Compound & Symmetry & Case & Functional & Result & observed \\
\hline
Y8Ge & P-62m & - & r²SCAN & E_f -0.22 eV/atom & - \\
MgInSiN3 & Pna21 & - & r²SCAN & magnetic moment per atom 0.00 μB/atom & - \\
Fe4V5B2 & Cmmm & double counting: fixed, bands: r2scan, kelvin: 600 & r2SCAN+DMFT at 600 K with a fixed double counting, paramagnetic & DMFT-calculated electronic gap of the paramagnet 0.0 eV; max. long-lived local moment mz (DMFT, PM phase) 0.83 Bohr magnetons; largest instantaneous local magnetic moment along one axis from DMFT 1.89 Bohr magnetons & - \\
AlGe3N5 & P2_1 & - & r²SCAN & mean atomic volume 12.1 Å³/atom & - \\
BaK2Te2 & P-3m1 & - & r2SCAN+rVV10 & shear modulus 9 GPa; Young's modulus 24 GPa & - \\
FeNi3Al2 & P-3m1 & - & r²SCAN & compression modulus 180 GPa & - \\
RuPoBr6 & P-1 & - & r2SCAN+rVV10 & magnetic moment per atom 0.00 μB/atom & - \\
Ta2As3 & C2/m & - & r²SCAN & mean atomic volume 17.6 Å³/atom & - \\
ordered GaAs0.8P0.2 & I-4m2 & - & r2SCAN+rVV10 & crystallographic density Dx 5.13 g/cm³; energy above the convex hull of competing phases 5 meV atom⁻¹; atomisation energy per atom 3.55 eV/atom & - \\
SnCu2O5 & Cmcm & - & r2SCAN+rVV10 & crystallographic density Dx 5.87 g/cm³; energy above the convex hull of competing phases 180 meV atom⁻¹; atomisation energy per atom 4.22 eV/atom & - \\
V4PtN3 & P6_3/mmc & nonmagnetic calculation & r²SCAN & shear modulus 130 GPa; Young's modulus 342 GPa & - \\
BiAuCs2 & P2_1/m & - & r²SCAN & crystallographic density Dx 6.09 g/cm³; energy above the convex hull of competing phases 19 meV atom⁻¹; atomisation energy per atom 2.29 eV/atom & - \\
FeMn6 & R-3 & - & r²SCAN & compression modulus 86 GPa & - \\
BiCrVTi5 & Pmm2 & - & r²SCAN & shear modulus 40 GPa; Young's modulus 105 GPa & - \\
gallium iron oxide & Cm & - & r2SCAN+U & computed smallest direct gap 2.80 eV & FeGaO3 (rhombohedral, R3c): band gap 2.26 eV (film, nanostructure, UV-vis absorption) \\
IrMn22B6 & Fm-3m & - & r²SCAN & magnetic moment per atom 0.25 μB/atom & - \\
Ti6Mn23 & Fm-3m & - & r²SCAN & maximum atomic magnetic moment μ_max 3.39 Bohr magnetons; volume magnetization μ0M 0.75 T; magnitude of the spin polarization at the Fermi level 19 % & - \\
Sn2BaO5 & Cmmm & - & r²SCAN & magnetic moment per atom 0.00 μB/atom & - \\
Ta4N & P-42_1m & - & r²SCAN & E_f -0.60 eV/atom & - \\
CrAlNiLi2O5 & R3m & - & r2SCAN+U & maximum atomic magnetic moment μ_max 2.39 Bohr magnetons; volume magnetization μ0M 0.27 T; energy gain of the FM state over the most stable alternative spin configuration -28 meV per magnetic atom & - \\
ScBi3As4 & R-3m & - & r2SCAN+rVV10 & crystallographic density Dx 8.04 g/cm³; energy above the convex hull of competing phases 117 meV atom⁻¹; atomisation energy per atom 3.33 eV/atom; electronic density of states at the Fermi level N(EF) 0.00 per eV per atom & - \\
Mo2SnBa2N4 & P-1 & - & r²SCAN & mean atomic volume 21.1 Å³/atom & - \\
Gd3O4 & Pnma & - & r2SCAN+rVV10 & E_f -3.56 eV/atom & - \\
Rh2Mn2S5 & Pca2_1 & - & r2SCAN+rVV10 & E_f -0.82 eV/atom & - \\
InSbTe2 & R-3m & - & r2SCAN+rVV10 & crystallographic density Dx 6.52 g/cm³; energy above the convex hull of competing phases 89 meV atom⁻¹; atomisation energy per atom 2.81 eV/atom; electronic density of states at the Fermi level N(EF) 0.05 per eV per atom & - \\
Ba2Y2S5 & P21/m & - & r²SCAN & computed band gap 2.10 eV & - \\
Co2FeRuS5 & C2/m & - & r2SCAN+rVV10 & crystallographic density Dx 4.85 g/cm³; energy above the convex hull of competing phases 290 meV atom⁻¹; atomisation energy per atom 4.41 eV/atom; electronic density of states at the Fermi level N(EF) 0.38 per eV per atom & - \\
NaBrO3 & R3c & - & r²SCAN & magnetic moment per atom 0.00 μB/atom & - \\
AgInO(AsO4) & Pnma & no spin & r2SCAN+rVV10 & mean atomic volume 13.5 Å³/atom & - \\
RuLu2O5 & Pnma & - & r²SCAN & crystallographic density Dx 8.49 g/cm³; energy above the convex hull of competing phases 175 meV atom⁻¹; atomisation energy per atom 6.34 eV/atom & - \\
Cr3SnS8 & R-3m & - & r²SCAN & E_f -0.65 eV/atom & - \\
FeTi10Sb5 & I422 & - & r²SCAN & crystallographic density Dx 6.62 g/cm³; energy above the convex hull of competing phases -6 meV atom⁻¹; atomisation energy per atom 4.54 eV/atom; electronic density of states at the Fermi level N(EF) 0.74 per eV per atom & - \\